Task: estimate the PET-OMat-S (machine-learned potential) result for W3Cr2 in P4/mmm.
Answer: bulk modulus K 272 GPa

Task: estimate the r²SCAN result for K2NiCoH6 in P-3m1.
Answer: bulk modulus K 34 GPa

Task: estimate the PET-OMat-S (machine-learned potential) result for GaSb3P3As in Pm.
Answer: bulk modulus K 39 GPa

Task: estimate the MACE-MPA-0 (machine-learned potential) result for ZrMoSi2C4 in P3m1 (remark: doubtful: it relaxed to a cell whose proportions differ from the given one's by over 8%).
Answer: bulk modulus K 176 GPa

Q: What does GGA-PBEsol give for Sc4SiTe3 in Pm-3m?
A: The bulk modulus K is 76 GPa.

Q: What does GFN1-xTB (tight binding) give for Ge7Sn in P-43m?
A: The bulk modulus K is 69 GPa.

Task: estimate the PET-MAD-S 1.6 (machine-learned potential) result for BaSrCl4 in P4/mmm.
Answer: bulk modulus K 35 GPa

Q: What does PET-OMat-S (machine-learned potential) give for CoTiRhSe4 in Cm?
A: The bulk modulus K is 62 GPa.

Task: estimate the PET-OMat-S (machine-learned potential) result for CsRbCaH4 in Cmcm.
Answer: bulk modulus K 17 GPa

Q: What does MACE-MPA-0 (machine-learned potential) give for Mn14VCo in P4/mmm?
A: The bulk modulus K is 116 GPa.

Q: What does SevenNet-0 (machine-learned potential) give for CrZrTaC3 in Imm2?
A: The bulk modulus K is 247 GPa.

Q: What does BEEF-vdW give for alpha-O in C2/m (relaxed from C2/m)?
A: The bulk modulus K is 8 GPa.
Measurements on it find a bulk modulus of 3.6 GPa (at 8 K, from the isothermal compressibility).

Q: What does GGA-PBEsol give for Pt2Ni9Ge in I4/mmm (I4/mmm chemical order, 67% hetero-pairs)?
A: The bulk modulus K is 231 GPa.

Q: What does GGA-PBEsol give for Ga4AlP2As3 in Imm2?
A: The bulk modulus K is 76 GPa.

Task: estimate the PET-OMat-S (machine-learned potential) result for FeNi5Al in P4/mmm (remark: not the ground state).
Answer: bulk modulus K 150 GPa

Task: estimate the HSE06+D3(BJ) result for Ca6SO2Br6 in P-31m (in the Ca6SO2Cl6 lattice).
Answer: bulk modulus K 59 GPa

Task: estimate the PET-MAD-S 1.6+D3(BJ) (machine-learned potential) result for CuAl2PS2 in I-4m2.
Answer: bulk modulus K 84 GPa

Q: What does GGA-PBEsol give for HfRh3B in Pm-3m (in the LaRh3B lattice)?
A: The bulk modulus K is 146 GPa.

Task: estimate the GGA-PBEsol result for CaGe2S3 in P-3m1.
Answer: bulk modulus K 68 GPa

Task: estimate the rVV10 result for C6H4BrNO in P21.
Answer: bulk modulus K 11 GPa

Task: estimate the SevenNet-l3i5 (machine-learned potential) result for Sc2SbS in R-3m.
Answer: bulk modulus K 89 GPa

Task: estimate the HSE result for ZrHf2S in Cmcm.
Answer: bulk modulus K 130 GPa

Task: estimate the r²SCAN result for Ba5Si in P4/mmm.
Answer: bulk modulus K 12 GPa

Q: What does GGA-PBEsol give for Li4CoN2 in Immm?
A: The bulk modulus K is 52 GPa.

Q: What does PET-OMat-S (machine-learned potential) give for Al4PAsSb2 in I-42m?
A: The bulk modulus K is 59 GPa.

Task: estimate the r²SCAN result for NbWCo9Cu in R3m.
Answer: bulk modulus K 229 GPa

Q: What does GGA-PBEsol give for Ti3Co4Rh in R-3m?
A: The bulk modulus K is 214 GPa.

Task: estimate the r²SCAN result for WCo7 in Fm-3m.
Answer: bulk modulus K 238 GPa

Task: estimate the r²SCAN result for In3AlNSb3 in P3m1.
Answer: bulk modulus K 53 GPa

Q: What does r²SCAN give for Heusler Co2FeGe?
A: The bulk modulus K is 211 GPa.

Task: estimate the GGA-PBEsol result for TiCo2Al5 in P2/m.
Answer: bulk modulus K 134 GPa

Q: What does PET-OMat-S (machine-learned potential) give for V8Ru3Pd in P4/mmm?
A: The bulk modulus K is 204 GPa.